Computed values

1. HfZrTi2C2N2 in C2/m: r2SCAN volume 11.1 Å³/atom
2. GaAl4BP6 in P3m1: PBEsol volume 18.9 Å³/atom
3. Xe in P63/mmc, -2.4% biaxial strain in the (0001) plane: r2SCAN+D3(BJ) volume 58.9 Å³/atom
4. cesium hexafluorotantalate (CsTaF6) in R-3m: r2SCAN volume 18.9 Å³/atom
5. full-Heusler MnRu2Sb: PBEsol volume 14.6 Å³/atom
6. Rb2PbSn2Se4 in C2/m: PET-OMat-S (machine-learned potential) volume 34.3 Å³/atom
7. NaPbMnH6 in F-43m: MACE-MPA-0 (machine-learned potential) volume 10.8 Å³/atom
8. La3In4Ge2 in C2/m, -3% biaxial strain in the (001) plane: PET-OMAD-S (machine-learned potential) volume 25.8 Å³/atom
9. Mn5Ga2C3 in R-3m: MACE-MPA-0 (machine-learned potential) volume 10.4 Å³/atom
10. HfSn2S2Se4 in Cm, +1.6% uniaxial strain along [010]: r2SCAN+D3(BJ) volume 25.3 Å³/atom
11. W2VS3Se3 in Cm, +3% biaxial strain in the (100) plane: r2SCAN+D3(BJ) volume 19.8 Å³/atom
12. hafnium indium carbide MAX phase: OFR2 volume 17.3 Å³/atom
13. Ca2PdAu3Al2 in P3m1: HSEsol+SOC volume 19.9 Å³/atom
14. SiH8 in I-4m2, at 1 GPa: SevenNet-l3i5+D3(BJ) (machine-learned potential) volume 9.2 Å³/atom
15. SrMgZnSi2 in P4/nmm: PBEsol volume 20.3 Å³/atom
16. Hf4InGa in Cmmm, +1.2% uniaxial strain along [010]: PET-OMat-S (machine-learned potential) volume 21.2 Å³/atom
17. C7H3F2N in P21/m, at 2 GPa: PET-OMAD-S+D3(BJ) (machine-learned potential) volume 9.8 Å³/atom; vs measured: C7H3F2N (P21/m) at ambient pressure: volume 11.80 Å³/atom (172 K, diffraction)
18. Cd3HgS2Se2 in R3m: r2SCAN volume 27.4 Å³/atom
19. Mo10B4AsP in I422, -1% uniaxial strain along [100]: PBEsol volume 12.3 Å³/atom
20. In7P2As4Sb in R3m, at 4 GPa: PET-OMat-S (machine-learned potential) volume 27.6 Å³/atom
21. LiCu2F6 in P321: SevenNet-0 (machine-learned potential) volume 10.9 Å³/atom
22. Nb3MoN4 in P-6m2, +1.5% biaxial strain in the (0001) plane: rev-vdW-DF2 volume 10.7 Å³/atom
23. InGa2AuP4 in P-42m: PET-OMat-S (machine-learned potential) volume 22.3 Å³/atom
24. TaMo8 in I4/mmm, +0.5% biaxial strain in the (100) plane: optPBE-vdW volume 16.3 Å³/atom
25. Zr3Ru3Si2Ge in P-62m, P-62m order with 42% unlike pairs: PET-OMAD-S (machine-learned potential) volume 15.7 Å³/atom
26. Ba3Bi2O7 in I4/mmm: r2SCAN volume 17.7 Å³/atom
27. germanium selenide (GeSe) in P63/mmc, at 2 GPa: vdW-DF-cx volume 22.5 Å³/atom; vs measured: GeSe (Pnma) at ambient pressure: volume 22.91 Å³/atom (diffraction)
28. Cs2CoSeSF in Cm: HSE06 volume 23.3 Å³/atom
29. Sr2ScO3F in P4/nmm: HSE06 volume 15.2 Å³/atom
30. MgPbZn2Te4 in Amm2: PET-MAD-S 1.6 (machine-learned potential) volume 34.1 Å³/atom
31. Zr6SiP2 in P-62m: SevenNet-0 (machine-learned potential) volume 19.2 Å³/atom
32. cubic tungsten carbide: r2SCAN volume 10.4 Å³/atom; vs measured: WC (P-6m2): volume 10.38 Å³/atom (300 K, diffraction)